Computed values

1. CdAlInTe4 in No. 82: PET-MAD-S 1.6 (machine-learned potential) (remark: without LO-TO splitting) ω_max(Γ) 317 cm⁻¹
2. MgPb in P4/mmm: DFT (PBE) cell volume per atom 26.4 Å³ per atom
3. Ba2SrSn3O9 in No. 164: SevenNet-l3i5 (machine-learned potential) modulus of rigidity (Hill average) 88.52 GPa, modulus of elasticity (Hill average) 219.4 GPa, ν_VRH 0.239, polycrystalline longitudinal elastic wave velocity vl 6.245 km/s, vt (polycrystal) 3.657 km/s, Debye characteristic temperature from elastic data 495.9 K
4. sudburyite (PdSb) in P63/mmc, at 4 GPa: DFT (PBE) calculated band gap 0.00 eV; vs observed: PdSb (B8_1, P63/mmc) at ambient pressure: band gap 0 eV (a metal, no gap)
5. HfTiO4 in No. 13: DFT (PBEsol) cell volume per atom 12.6 Å³ per atom
6. Ge3C in No. 164: PW91 (remark: doubtful: it includes the strain energy of another functional's geometry) formation enthalpy 0.59 eV atom⁻¹
7. Nb5P6 in No. 193, biaxially strained by +1.5% in the (0001) plane: DFT (PBEsol) εzz (z normal to the (0001) plane) -1.274 %
8. CuSn3O4 in No. 123: rev-vdW-DF2 net magnetization 0.05 μB per atom
9. Y3InS3Se3 in No. 160: PET-OMAD-S+D3(BJ) (machine-learned potential) single-crystal elastic constant C11 74.05 GPa, single-crystal elastic constant C12 61.17 GPa, single-crystal elastic constant C13 24.26 GPa, single-crystal elastic constant C33 57.48 GPa, single-crystal elastic constant C44 7.59 GPa
10. TiTaRu2 in No. 123, lattice fixed to that of TiWRu2: DFT (PBE) minimum optical phonon frequency ω_min at the Γ point (imaginary modes negative) 125.3 cm⁻¹
11. ZrTaWC3 in P-3m1, P-3m1 order with 33% unlike pairs: PET-MAD-S 1.6 (machine-learned potential) modulus of rigidity (Hill average) 153.0 GPa, modulus of elasticity (Hill average) 384.6 GPa, highest Γ-point phonon frequency of the simulation cell 657.8 cm⁻¹, ΔE relative to the P3m1 configuration 6.360 meV per atom
12. Al2NiCu in No. 225: EAM (force field) minimum optical phonon frequency ω_min at the Γ point (imaginary modes negative) 152.3 cm⁻¹
13. MgGeO2 in No. 12: rev-vdW-DF2 mh* (harmonic average over directions) 0.691 m₀
14. PtNiGeSi in No. 11, under uniaxial strain of -1.5% in the [010] direction: r2SCAN meta-GGA cell volume per atom 14.2 Å³ per atom
15. In5P3As2 in No. 160, at 3 gigapascals: PW91 cell volume per atom 26.8 Å³ per atom
16. NbP in No. 109, +2% (001) biaxial strain, out-of-plane dimension fixed: DFT (PBEsol) strain energy Es 18.55 meV per atom, mean in-plane stress (negative in compression) 9.505 GPa
17. Pd2Pt2GeSi in No. 187: DFT-LDA mean density of states in a window of roughly ±0.2 eV centred on EF 0.572 states/eV per atom
18. BaPbHf2O6 in P4/mmm: MACE-MPA-0 (machine-learned potential) minimum optical phonon frequency ω_min at the Γ point (imaginary modes negative) -86.68 cm⁻¹
19. Sr2PtO2S2 in Imm2, -0.5% uniaxial strain along [001]: MACE-MPA-0 (machine-learned potential) cell volume per atom 19.7 Å³ per atom
20. PdNi3F8 in No. 148: PBE+U a-axis length 7.282 Å, lattice constant c 8.728 Å
21. Ag3AsO3 in No. 161, biaxially strained by -2% in the (0001) plane: AM05 mh* (harmonic average over directions) 1.179 m₀
22. Ba3C in No. 193, biaxially strained by +0.5% in the (0001) plane: DFT (PBE) a-axis length 7.818 Å, lattice constant c 7.369 Å, crystallographic density Dx 3.611 g/cm³, ⟨dNN⟩ 2.817 Å, min. Ba–1NN distance 2.817 Å, maximum first-shell bond length around barium 2.817 Å
23. ScAgBr4 in No. 10: vdW-DF-C09 mh* (harmonic average over directions) 0.945 m₀
24. YSc4N5 in No. 71, +1.6% (001) biaxial strain, out-of-plane dimension fixed: DFT (PBEsol) calculated band gap 0.00 eV
25. Mo3WS8 in No. 44: MACE-MPA-0 (machine-learned potential) (remark: doubtful: it includes the strain energy of another functional's geometry) formation enthalpy -0.85 eV atom⁻¹
26. BaSrHf2O6 in P4/mmm, -1% uniaxial strain along [110]: DFT (PBE) (remark: doubtful: the cells may differ in a second way, such as a distortion that only some of them made, so their differences needn't come from the stated change) cell volume per atom 14.5 Å³ per atom
27. InGaAlP3 in No. 8, under uniaxial strain of -3% in the [010] direction: DFT (PBE) calculated band gap 1.38 eV
28. NaLi2S3 in No. 38: DFT-LDA cell volume per atom 17.7 Å³ per atom
29. tetragonal BaO2 in I4/mmm, -1.6% biaxial strain in the (100) plane: DFT (PBEsol) lattice constant c 6.644 Å, crystallographic density Dx 5.963 g/cm³, ⟨dNN⟩ 1.844 Å, min. O–1NN distance 1.473 Å, maximum first-shell bond length around oxygen 1.473 Å, εzz (z normal to the (100) plane) 1.308 %; vs observed: unstrained BaO2 (I4/mmm): a = 3.802, c = 6.779 Å (diffraction); unstrained BaO2 (tetragonal, I4/mmm): density 5.43 g/cm³
30. L12 HfRh3, at 10 gigapascals: PET-OMat-S (machine-learned potential) (remark: without LO-TO splitting) ω_max(Γ) 223 cm⁻¹
31. Nb2O5 in No. 55, under uniaxial strain of -0.5% in the [010] direction: WC (remark: doubtful) effective mass of electrons 0.97 m₀; vs observed: unstrained Nb2O5 (phase not stated): electron mass 3 m_e (density-of-states)
32. GeSb2Te4, 2D sheet: DFT (PBE) (remark: doubtful) ionisation energy 5.14 eV